| Crystal | Symmetry | Case | Method | Computed band gap [eV] | experiment |
|---|---|---|---|---|---|
| LaOBr | P4/nmm | at 1 GPa | HSE06 | 5.26 | LaOBr (P4/nmm) at ambient pressure: optical gap 5.35 eV (powder, diffuse reflectance edge) |
| Mg3Zn3S2Te3Se | Cm | +2% [010] uniaxial strain | N12-SX | 2.66 | - |